crystal & symmetry & system & measured & method & remark & result \\
\hline
SrCs$_2$F$_4$ & I4/mmm, no. 139 & at 4 GPa & - & DFT-HSE06 & - & a-axis length 4.612 angstrom; length of lattice vector c 14.52 angstrom; mass density 4.619 g/cm³; mean nearest-neighbor separation 2.447 angstrom; minimum first-shell coordination distance d$_{min}$ of F 2.306 angstrom; longest center-to-vertex distance in the F coordination polyhedron 2.367 angstrom \\
CdLiRbSe$_2$ & I$\bar{4}$m2, no. 119 & - & - & DFT-r2SCAN & - & a-axis length 4.341 angstrom; length of lattice vector c 14.40 angstrom; mass density 4.441 g/cm³; mean nearest-neighbor separation 2.869 angstrom; mean interatomic distance between selenium and its 4 nearest neighbouring atoms 2.663 angstrom \\
SnCuGe & F-43m & - & - & DFT-r2SCAN & - & mean atomic volume 20 Å³/atom \\
Zn$_3$CdMgS$_5$ & R3m, no. 160 & -2% biaxial strain in the (0001) plane & - & DFT-PBEsol & - & total energy per atom referenced to zero strain 6.764 meV per atom; mean in-plane stress (negative in compression) -2.645 GPa \\
Ni$_2$TiP$_2$ & P$\bar{3}$m1, no. 164 & - & - & DFT-HSE06 & - & theoretical energy band gap 0.0 eV \\
Al$_3$PdFe$_2$ & P$\bar{3}$m1, no. 164 & - & - & r2SCAN+rVV10 & - & mean atomic volume 12 Å³/atom \\
TiHfMg$_2$N$_4$ & P2/m, no. 10 & - & - & DFT-HSE06 & - & minimum first-shell coordination distance d$_{min}$ of Mg 2.206 angstrom; longest center-to-vertex distance in the Mg coordination polyhedron 2.264 angstrom \\
Rb2NaInF6 & I4/m & - & - & DFT (LDA) & doubtful & directional harmonic mean hole mass ⟨1/m$_h$*⟩⁻¹ 3.543 m₀ \\
Li2CdSiSe4 & I-4 & - & - & r2SCAN50 & - & theoretical direct band gap 6.100 eV \\
GaAl4P5 & I-4 & - & - & PET-OMAD-S+D3(BJ) (machine-learned potential) & - & elastic constant C$_{44}$ 56.82 GPa; Poisson's ratio (Voigt–Reuss–Hill average) 0.288; Vickers hardness H$_V$ from an empirical formula 6.499 GPa; speed of sound (longitudinal, polycrystalline) 7.210 km/s; shear sound speed (polycrystalline) 3.937 km/s; Debye temperature from elastic constants 482.5 K \\
In$_2$Ba$_3$As$_4$ & C2/m, no. 12 & - & - & DFT-r2SCAN & - & directional harmonic mean hole mass ⟨1/m$_h$*⟩⁻¹ 0.506 m₀ \\
ZrTi & Pmma, no. 51 & - & - & DFT-PBEsol & - & mass density 5.895 g/cm³; mean nearest-neighbor separation 2.959 angstrom; a-axis length 4.834 angstrom; b 3.086 angstrom; length of lattice vector c 5.253 angstrom; average of the 14 shortest interatomic distances from the Zr site 3.191 angstrom \\
BiInBa$_2$O$_6$ & Fm$\bar{3}$m, no. 225 & - & - & DFT-r2SCAN & without LO-TO splitting & highest-frequency Γ mode without LO–TO splitting 696 cm⁻¹ \\
InBNAs & R3m, no. 160 & - & - & DFT-PBEsol & - & electronic density of states near the Fermi level (within about 0.2 eV) 0.179 states/eV per atom \\
ThNa$_2$Br$_6$ & P$\bar{3}$1m, no. 162 & - & - & optB88-vdW & - & mean atomic volume 33 Å³/atom \\
2H-tungsten diselenide & P6$_3$/mmc, no. 194 & -3% uniaxial strain along [0001], other dimensions held & unstrained WSe2 (P63/mmc): smallest direct gap = 1.62 eV (spectroscopic ellipsometry) & HSE06+D3(BJ) & - & theoretical direct band gap 1.895 eV \\